DFT results

## copper(II) orthovanadate (P-1)
OFR2 results
largest on-site spin moment: 0.608 μB

## BeCuF4 (P21/c)
AM05+SOC results
largest on-site spin moment: 0.706 μB
highest atom-resolved orbital moment mL in absolute value: 0.081 μB

## Sr2MnSnO6 (I4/m), lattice parameters set to Sr2TiSnO6 values
r2SCAN+rVV10 results
largest on-site spin moment: 2.664 μB

## Ni2PdO4 (Cmmm)
LDA results
largest on-site spin moment: 1.193 μB

## Ba2RuAlO6 (Fm-3m)
HSE results
remark: not the ground state
largest on-site spin moment: 1.768 μB

## Sr2CuPdCl8 (Fmmm)
GGA-PBEsol results
remark: not the ground state; doubtful: two programs disagree under PBEsol
largest on-site spin moment: 0.497 μB

## NiWO4 (P2/c), -1.5% biaxial strain in the (100) plane
r²SCAN results
remark: not the ground state
largest on-site spin moment: 1.671 μB
energy relative to the unstrained structure: 4.445 meV per atom
average in-plane stress (tensile positive): -4.499 GPa
experiment: NiWO4 (P2/c): ordered moment = 2.25 μB (for Ni, by neutron diffraction, on a single crystal)

## cubic spinel MgV2O4, +1.6% uniaxial strain parallel to [001]
HSE results
remark: not the ground state
largest on-site spin moment: 1.864 μB
experiment: MgV2O4 (Fd-3m): ordered moment = 0.47 μB (for V, the component along c, at a low temperature, by neutron diffraction, on a single crystal)

## AgCr2BiCl8 (I422)
r2SCAN+rVV10 results
remark: not the ground state
largest on-site spin moment: 3.548 μB

## ε-triiron nitride
HSE12 results
largest on-site spin moment: 3.191 μB
experiment: ordered moment = 2.2 μB (powder, for Fe, 4.2 K, time-of-flight neutron diffraction)

## MnPtBr6 (R-3)
HISS results
largest on-site spin moment: 4.704 μB

## RhO2F6 (P-1), at 2 GPa
rVV10 results
largest on-site spin moment: 1.161 μB

## DyMn2O6 (P-31m)
HSE results
largest on-site spin moment: 5.391 μB

## Ba2CrSbO6 (Fm-3m), (111) in-plane biaxial strain of +1.5%
N12 results
largest on-site spin moment: 2.685 μB
energy relative to the unstrained structure: 5.634 meV per atom
average in-plane stress (tensile positive): 4.933 GPa

## MgVI4 (R-3m), +3.6% [11-20] uniaxial strain, lateral dimensions fixed
HSE06+D3(BJ) results
largest on-site spin moment: 2.828 μB
energy relative to the unstrained structure: 7.114 meV per atom
σ_uniaxial (tensile > 0): 1.953 GPa

## Mg4MnSe2Te3 (Imm2)
TASK results
remark: not the ground state
largest on-site spin moment: 4.562 μB